Simulation summary

Task: estimate the PBEsol result for Si incorporated on the Ga sublattice in Ga2AlSb3 [I-4m2] (under -1% of biaxial strain in the (001) plane, 1 in 10).
Answer: theoretical maximum gap around the Fermi energy 0.290 eV and theoretical occupied-unoccupied gap 0.000 eV

Q: What does PBEsol give for InGa2Al3As6 [Cm]?
A: The theoretical band gap is 0.81 eV.

Q: What does PBE give for ordered Sr2Mg0.5Zn0.5B2O6 [C2/m]?
A: The transverse wave speed cT in a polycrystalline solid is 3.294 km s⁻¹ and the elastic Debye temperature θD is 480.6 K.

Task: estimate the PET-OMat-S (machine-learned potential) result for ordered Ge0.8Si0.2 [C2/m].
Answer: atomic volume 23.1 Å3/atom

Q: What does PBE give for the (11-20) ordered AlP0.2As0.8 surface [R3m] (8.0 Å film)?
A: The valence band maximum below the vacuum level is 5.43 eV.

Q: What does PBEsol give for the (010) surface of α-ZrSi [Pnma] (3.8 Å film)?
A: The E_surf is 2.11 J/m^2.

Experimentally, bulk AlN (phase not stated) has a band gap of 6.28 eV (5 K, direct, optical absorption).
Q: What does r2SCAN+rVV10 give for the (001) surface of AlN [Fm-3m] (18.2 Å film)?
A: The theoretical band gap is 3.79 eV.

Task: estimate the SevenNet-l3i5 (machine-learned potential) result for LiTiO2 [I41/amd].
Answer: atomic volume 8.9 Å3/atom

Q: What does HSE06 give for Cu incorporated on the Mn sublattice in H4FeMnO4 [P2/m] (1 in 4) (remark: not the ground state)?
A: The theoretical maximum gap around the Fermi energy is 1.520 eV, the theoretical occupied-unoccupied gap is 0.635 eV, the net spin magnetic moment per cell is 32 μ_B and the largest local spin magnetic moment μ_spin is 4.308 μ_B.

Task: estimate the LDA result for TiCo6Si2Ge4 [P-6m2] (remark: doubtful: it includes the strain energy of another functional's geometry).
Answer: E_f -0.52 eV atom⁻¹

Task: estimate the WC result for ordered KBr0.5I0.5 [P4/mmm].
Answer: atomic volume 34.6 Å3/atom

Q: What does r2SCAN give for In incorporated on the Ni sublattice in ilmenite-type NiTiO3 (1 in 8) (remark: not the ground state)?
A: The substitution energy is 0.02 eV.

Q: What does r2SCAN+D3(BJ) give for a two-dimensional (2D) nanosheet of WReS4 [C2/m] (1 layer)?
A: The mean distance to the closest neighbouring atom is 2.387 Å, the thickness between the outermost atoms is 3.228 Å, the lattice parameter a is 3.157 Å and the b lattice parameter is 5.523 Å.

When LiAg2Sn (Fm-3m) is measured, the volume is 17.90 Å³/atom (293 K, diffraction).
Q: What does PET-MAD-S 1.6 (machine-learned potential) give for Heusler LiAg2Sn [Fm-3m]?
A: The atomic volume is 18.1 Å3/atom.

Experiment gives In (I4/mmm) a volume of 26.02 Å³/atom (diffraction).
Q: What does MACE-MPA-0 (machine-learned potential) give for body-centered tetragonal In (remark: doubtful)?
A: The atomic volume is 27.2 Å3/atom.

Task: estimate the SevenNet-l3i5+D3(BJ) (machine-learned potential) result for C incorporated on the N sublattice in zinc-blende GaN [F-43m] (1 in 16).
Answer: substitution energy 2.83 eV

Task: estimate the MS2 result for Pb incorporated on the Li sublattice in LiB4Ge [Pmmm] (1 in 4) (remark: doubtful: it includes the strain energy of another functional's geometry).
Answer: substitution energy 2.13 eV

As measured, bulk GaS (P63/mmc) has a smallest direct gap of 2.79 eV (powder, diffuse reflectance).
Q: What does LDA give for a sheet of beta-GaS [P63/mmc] (2 layers)?
A: The theoretical minimum direct energy gap is 1.954 eV.

Q: What does PBE give for the (010) ordered HgS0.5Se0.5 surface [Cm] (6.4 Å film)?
A: The theoretical band gap is 1.23 eV.

Task: estimate the PBE result for the (10-10) Ti2InN3 surface [P-3m1] (8.0 Å film).
Answer: E_vac − EF 3.64 eV

Q: What does PBEsol give for the (11-20) Al4N3P surface [P3m1] (8.2 Å film)?
A: The electron affinity is 3.55 eV.

Task: estimate the PBE result for a neutral Cs-on-Ba antisite in CsBaSb4 [Pm] (36-atom cell, from the pure elements).
Answer: E_form 1.90 eV

Q: What does PBE give for the (10-11) RuIr surface [R-3m] (9.4 Å film)?
A: The density of states within about 0.2 eV of the Fermi energy is 1.346 states/eV per atom.

Q: What does PBEsol give for the (10-10) ScInAl2O6 surface [P-3m1] (11.2 Å film)?
A: The mean distance to the closest neighbouring atom is 1.899 Å, the vertical distance between the film's topmost and bottommost nuclei is 10.49 Å and the minimum distance between any two atoms is 1.755 Å.